Computed values

[PBEsol] CsSnCl3 (space group I4/mcm) (remark: without LO-TO splitting): highest optical phonon frequency at Γ = 237 cm⁻¹
[LDA] trigonal Ba2SeH2 (space group P-3m1): heat of formation = -1.17 eV per atom
[PBEsol] triclinic Zn6Se2TeS3 (space group P1): εs = 10.1
[PET-MAD-S 1.6 (machine-learned potential)] rhombohedral YZn2Al (space group R-3m): G_Hill = 49.01 GPa, E_Hill = 120.9 GPa, C11 = 166.3 GPa, C12 = 39.38 GPa, C13 = 40.31 GPa, C33 = 117.1 GPa
[PET-OMat-S (machine-learned potential)] monoclinic CdHgZn3S3Te2 (space group Cm): bulk modulus B0 = 50 GPa
[PET-MAD-S 1.6 (machine-learned potential)] rhombohedral YTeF (space group R-3m): heat of formation = -2.88 eV per atom
[TPSS] tetragonal Ga2At3 (space group I41/amd), -1.5% (110) biaxial strain (remark: doubtful): electronic density of states near the Fermi level (within about 0.2 eV) = 0.153 states/eV per atom
[HISS] rhombohedral CoNi3 (space group R-3m): net magnetic moment μ = 1.19 μB per atom; vs observed: CoNi3 (alloy, Fm-3m): saturation moment per atom = 0.9625 μB (magnetic induction)
[PBEsol] rhombohedral In4GaAs3Sb2 (space group R3m) (remark: without LO-TO splitting): highest optical phonon frequency at Γ = 217 cm⁻¹
[PBEsol+DMFT] V3Mo2 (space group I4/mmm), on the lattice of Ti3Mo2: theoretical energy band gap = 0.00 eV
[PBEsol+DMFT] tetragonal FeTaO4 (space group I-4m2), -1.2% (001) biaxial strain: largest local d moment surviving at long times in the paramagnet = 4.705 Bohr magnetons, largest equal-time local magnetic moment of any d shell = 4.732 Bohr magnetons
[EAM (force field)] tetragonal Pd2PtAu (space group P4/mmm): lowest optical phonon frequency at Γ (imaginary shown as negative) = 63.54 cm⁻¹
[r2SCAN+D3(BJ)] rhombohedral Na2InRhCl6 (space group R3): electron effective mass m* = 0.80 mₑ
[PBEsol] monoclinic Ca4Mg2Te5S (space group C2/m): heat of formation = -1.43 eV per atom
[PBEsol] tetragonal Ba2ScAgO4 (space group P4/mmm) (remark: without LO-TO splitting): highest optical phonon frequency at Γ = 616 cm⁻¹
[r2SCAN+SOC] tetragonal PtCdAg2 (space group P4mm): theoretical energy band gap = 0.00 eV
[rVV10] rhombohedral BiAsSe3 (space group R3m): heat of formation = -0.22 eV per atom
[PBEsol] tetragonal CoPdP (space group P4/nmm): cell volume per atom = 12.2 Å^3/atom
[HSE12] tetragonal In2Al2PAs3 (space group P-4m2): lowest optical phonon frequency at Γ (imaginary shown as negative) = 62.37 cm⁻¹
[PBEsol] rhombohedral SrAu6F8 (space group R-3): heat of formation = -1.03 eV per atom
[PBEsol] tetragonal ZrTiNbN3 (space group I4mm) (remark: doubtful: it relaxed to a cell whose proportions differ from the given one's by over 8%): electronic density of states near the Fermi level (within about 0.4 eV) = 0.438 states/eV per atom
[r2SCAN] tetragonal Cu5InTe (space group P4/mmm): heat of formation = 0.07 eV per atom
[r2SCAN+D3(BJ)-ATM] rhombohedral Sr2ScSbO6 (space group R-3): hole effective mass mh* harmonically averaged over directions = 2.175 mₑ
[SevenNet-l3i5 (machine-learned potential)] orthorhombic MgNbPt2 (space group Cmmm): cell volume per atom = 16.6 Å^3/atom
[PET-MAD-S 1.6 (machine-learned potential)] orthorhombic Cs2GeP2 (space group Ibam), -3.6% biaxial strain in (100), no Poisson relaxation: E_strained − E_unstrained = 19.23 meV atom⁻¹, average in-plane stress (tensile positive) = -2.691 GPa
[HISS+SOC] hR24-WB3 (space group R-3m): C33 = 528.1 GPa, C44 = 306.0 GPa, Hill-averaged Poisson ratio = 0.163, aggregate compressional wave velocity VP = 8.329 km s⁻¹, transverse sound velocity vt of the polycrystalline aggregate = 5.284 km s⁻¹, θD from the mean sound velocity = 832.9 K
[PBEsol] NaPbTlBr6 (space group P312): mean high-frequency relative permittivity = 4.396, mean long-wavelength refractive index = 2.097
[LDA+U] tetragonal Rb2ZnCl4 (space group I4/mmm): mean high-frequency relative permittivity = 2.947, mean long-wavelength refractive index = 1.717, birefringence (ne − no) = -0.041
[SevenNet-l3i5 (machine-learned potential)] monoclinic Hf2ZrVN2 (space group Pm): cell volume per atom = 14.3 Å^3/atom
[MACE-MPA-0 (machine-learned potential)] monoclinic RbKAuAs (space group P21/m) (remark: without LO-TO splitting): highest optical phonon frequency at Γ = 201 cm⁻¹
[HSE06] monoclinic AlGa4N4P (space group Cm): theoretical energy band gap = 0.81 eV
[HLE17] tetragonal YInGa2N4 (space group I-4): theoretical minimum vertical band gap = 2.033 eV